[PET-OMat-S (machine-learned potential)] Pb5S4Se in I4/m (remark: without LO-TO splitting): maximum zone-center phonon frequency (no LO-TO splitting) = 194 cm-1
[GFN1-xTB (tight binding)] monoclinic BiZrPt₁₆ in C2/m (remark: without LO-TO splitting): maximum zone-center phonon frequency (no LO-TO splitting) = 159 cm-1
[DFT-PBEsol] tetragonal GaIr₂Fe₄Si in P-4m2 (remark: without LO-TO splitting): maximum zone-center phonon frequency (no LO-TO splitting) = 319 cm-1
[DFT-PBEsol] tetragonal Ag₆AuPtSc₄ in I4mm (remark: without LO-TO splitting): maximum zone-center phonon frequency (no LO-TO splitting) = 244 cm-1
[vdW-DF-C09] Ag2ZnSiTe4 in I-4 (remark: without LO-TO splitting): maximum zone-center phonon frequency (no LO-TO splitting) = 337 cm-1
[DFT (r2SCAN)] L12 Pd₃Ti, biaxially strained by -1.2% in the (111) plane (remark: without LO-TO splitting): maximum zone-center phonon frequency (no LO-TO splitting) = 232 cm-1
[PET-MAD-S 1.6 (machine-learned potential)] tetragonal GaLiTe₂ in I4/mcm (remark: without LO-TO splitting): maximum zone-center phonon frequency (no LO-TO splitting) = 235 cm-1; vs experiment: GaLiTe2 (I-42d): highest zone-centre phonon = 340 cm⁻¹ (Raman and infrared spectra)
[DFT-PBEsol] C15 Co₂Zr in Fd-3m, biaxially strained by +0.5% in the (001) plane (remark: without LO-TO splitting): maximum zone-center phonon frequency (no LO-TO splitting) = 309 cm-1
[PET-OMAD-S+D3(BJ) (machine-learned potential)] triclinic C₈H₁₀ClN₃O in P-1 (remark: doubtful: it relaxed to a cell whose proportions differ from the given one's by over 8%; without LO-TO splitting): maximum zone-center phonon frequency (no LO-TO splitting) = 3385 cm-1
[DFT-PBEsol] tetragonal ordered Cd₀.₄Hg₀.₆Te in I-4m2 (remark: without LO-TO splitting): maximum zone-center phonon frequency (no LO-TO splitting) = 152 cm-1
[SOGGA] monoclinic InSbS₂ in C2/m (remark: without LO-TO splitting): maximum zone-center phonon frequency (no LO-TO splitting) = 324 cm-1
[DFT-PBEsol] tetragonal GeCO₄ in I-4 (remark: without LO-TO splitting): maximum zone-center phonon frequency (no LO-TO splitting) = 992 cm-1
[SevenNet-l3i5 (machine-learned potential)] tetragonal Al₄Fe₅V in P4/mmm (remark: without LO-TO splitting): maximum zone-center phonon frequency (no LO-TO splitting) = 359 cm-1
[vdW-DF-C09] monoclinic CF₄ in C2/c (remark: without LO-TO splitting): maximum zone-center phonon frequency (no LO-TO splitting) = 1249 cm-1
[MACE-MPA-0 (machine-learned potential)] hexagonal Cu₃V in P6₃/mmc (remark: not the ground state; without LO-TO splitting): maximum zone-center phonon frequency (no LO-TO splitting) = 227 cm-1
[PET-OMAD-S (machine-learned potential)] tetragonal HgBeGeSe₄ in I-4 (remark: without LO-TO splitting): maximum zone-center phonon frequency (no LO-TO splitting) = 489 cm-1
[EAM (force field)] rhombohedral Al₄CuAg₂ in R3m (remark: doubtful: it relaxed to a cell whose proportions differ from the given one's by over 8%; without LO-TO splitting): maximum zone-center phonon frequency (no LO-TO splitting) = 282 cm-1
[PET-MAD-S 1.6+D3(BJ) (machine-learned potential)] beta-InSe, +2% axial strain in the [0001] direction (remark: without LO-TO splitting): maximum zone-center phonon frequency (no LO-TO splitting) = 232 cm-1; vs experiment: unstrained InSe (P63/mmc): highest zone-centre phonon = 227 cm⁻¹ (micro-Raman at room temperature)
[MACE-MPA-0 (machine-learned potential)] tetragonal Ir₆CrHf in P4/mmm (remark: without LO-TO splitting): maximum zone-center phonon frequency (no LO-TO splitting) = 191 cm-1
[PET-OMAD-S (machine-learned potential)] rhombohedral Ga₂In₂N₃As in R3m (remark: without LO-TO splitting): maximum zone-center phonon frequency (no LO-TO splitting) = 620 cm-1
[DFT-PBEsol] ZrMnIrGe in F-43m (remark: without LO-TO splitting): maximum zone-center phonon frequency (no LO-TO splitting) = 226 cm-1
[WC] trigonal CuAuBrI in P3m1 (remark: without LO-TO splitting): maximum zone-center phonon frequency (no LO-TO splitting) = 183 cm-1
[SevenNet-l3i5 (machine-learned potential)] trigonal Zr₃Hf₂N₄ in P-3m1 (remark: without LO-TO splitting): maximum zone-center phonon frequency (no LO-TO splitting) = 528 cm-1
[DFT-PBEsol] B1 TaC (remark: without LO-TO splitting): maximum zone-center phonon frequency (no LO-TO splitting) = 561 cm-1